DFT results

* SnNb3S6 (P6322): PBEsol+SOC unscreened plasma energy ħω_pl 2.3 eV, ⟨v_F²⟩^(1/2) 0.37 ×10⁶ m/s, ħω_ln 22 meV, ħω̄_2 27 meV, λ⟨ω²⟩ 200 meV², phonon energy at which the cumulative electron-phonon coupling λ(ω) reaches half its total 22 meV
* AuCu3-type Pd₃Sc: r2SCAN unscreened plasma energy ħω_pl 4.9 eV, ⟨v_F²⟩^(1/2) 0.48 ×10⁶ m/s, ħω_ln 13 meV, ħω̄_2 16 meV, λ⟨ω²⟩ 61 meV², phonon energy at which the cumulative electron-phonon coupling λ(ω) reaches half its total 14 meV
* orthorhombic CoLuC₂ (Amm2): r2SCAN ω_p (E ∥ a) 3.2 eV, ω_p (E ∥ b) 2.1 eV, plasma frequency ω_p along c 2.4 eV
* Hf2S (P-3m1): r2SCAN unscreened plasma energy ħω_pl 3.5 eV, ⟨v_F²⟩^(1/2) 0.62 ×10⁶ m/s, ħω_ln 14 meV, ħω̄_2 19 meV, λ⟨ω²⟩ 74 meV², phonon energy at which the cumulative electron-phonon coupling λ(ω) reaches half its total 14 meV
* orthorhombic Cu₄Sc₃Si₄ (Immm): r2SCAN unscreened plasma energy ħω_pl 3.2 eV, ⟨v_F²⟩^(1/2) 0.54 ×10⁶ m/s, density of states at the Fermi level for both spins 0.20 per eV per atom, electron-phonon coupling strength 0.14, transport electron-phonon coupling constant 0.15, energy below which phonons contribute 50% of the transport coupling constant λ_tr 24 meV
* hexagonal In₃AgRh₂Y₃ (P6̄2m): r2SCAN unscreened plasma energy ħω_pl 4.2 eV, ⟨v_F²⟩^(1/2) 0.50 ×10⁶ m/s, density of states at the Fermi level for both spins 0.57 per eV per atom, electron-phonon coupling strength 0.44, transport electron-phonon coupling constant 0.48, energy below which phonons contribute 50% of the transport coupling constant λ_tr 12 meV
* hexagonal Pd₂Si: r2SCAN unscreened plasma energy ħω_pl 4.5 eV, ⟨v_F²⟩^(1/2) 0.76 ×10⁶ m/s, ħω_ln 9.2 meV, ħω̄_2 17 meV, λ⟨ω²⟩ 110 meV², phonon energy at which the cumulative electron-phonon coupling λ(ω) reaches half its total 8.5 meV; vs experiment: plasma energy = 2.8 eV (Drude fit to optical constants)
* orthorhombic Al₅Si (Cmmm): r2SCAN unscreened plasma energy ħω_pl 11.1 eV, ⟨v_F²⟩^(1/2) 1.39 ×10⁶ m/s, density of states at the Fermi level for both spins 0.38 per eV per atom, electron-phonon coupling strength 0.63, transport electron-phonon coupling constant 0.55, energy below which phonons contribute 50% of the transport coupling constant λ_tr 22 meV